We ran rev-vdW-DF2 on Sn₄Si₄C₅Ge₃ (P3m1, no. 156) (at 6 GPa) and found that its volumetric change is -6.177 %.

We ran optB88-vdW on ordered Hf₀.₂₅Zr₀.₇₅O₂ (Pmmm, no. 47) (at 3 GPa) (remark: doubtful) and found that its mh* (harmonic average over directions) is 0.713 m0.

We ran PET-OMAD-S (machine-learned potential) on wurtzite GaP (P6₃mc, no. 186) (-1.5% biaxial strain in the (0001) plane) and found that its average volume per atom is 19.6 Å³/atom. Experimentally, unstrained GaP (F-43m) has a volume of 20.24 Å³/atom (diffraction).

When Co₃Cu₂ (Immm, no. 71) (+1.6% uniaxial strain along [100]) is calculated with MACE-MPA-0 (machine-learned potential), the average volume per atom is 11.4 Å³/atom.

We ran PET-OMat-S (machine-learned potential) on In₂GaP₃ (P3m1, no. 156) (+1.5% uniaxial strain along [0001]) and found that its strain energy is 1.891 meV atom⁻¹ and its σ_uniaxial (tensile > 0) is 1.684 GPa.

We ran PBEsol+D3(BJ) on ordered Ge₀.₅Si₀.₅O₂ (C2, no. 5) (C2 order with 38% unlike pairs) (remark: doubtful: it includes the strain energy of another functional's geometry) and found that its formation energy from the elements is -2.26 eV atom⁻¹.

We ran DFT-PBE on ScTaO4 (P21/c) (-1.2% biaxial strain in the (001) plane) (remark: doubtful) and found that its mh* (harmonic average over directions) is 1.473 m0.

We ran DFT-PBE on Ca3Mn3SiGe2 (P63/mmc) and found that its lattice constant a is 4.379 angstrom and its lattice constant c is 23.42 angstrom.

When Cd₃HgSe₂Te₂ (Pmm2, no. 25) (-3% biaxial strain in the (001) plane) is calculated with PBE+D3, the strain energy is 6.191 meV atom⁻¹ and the average in-plane stress (tensile positive) is -1.103 GPa.

When Fe₂CoNi (P2/m, no. 10) (+2% uniaxial strain along [010]) is calculated with EAM (force field), the strain energy is 1.960 meV atom⁻¹ and the σ_uniaxial (tensile > 0) is 2.836 GPa.

When CoAuCu (P3m1, no. 156) (at 5 GPa) is calculated with PW91, the density of states within about 0.2 eV of the Fermi energy is 0.861 states/eV per atom and the largest single-site spin moment (m_max) is 1.760 Bohr magnetons.

We ran DFT-PBEsol on Cd₄ZnSe₂Te₃ (Imm2, no. 44) and found that its average volume per atom is 30.5 Å³/atom.

When cubic K₃Bi is calculated with DFT (LDA) (remark: without LO-TO splitting), the highest phonon wavenumber at q = 0 (without LO–TO splitting) is 119 cm-1.

When AuInSSe (R3m, no. 160) is calculated with DFT (LDA) (remark: doubtful: it includes the strain energy of another functional's geometry), the formation energy from the elements is -0.25 eV atom⁻¹.

When Rb₃NaNi₂F₈ (P-3m1, no. 164) is calculated with PBE+U, the formation energy from the elements is -2.63 eV atom⁻¹.

When C15 HfZn₂ (Fd-3m, no. 227) is calculated with DFT-r2SCAN, the formation energy from the elements is -0.25 eV atom⁻¹.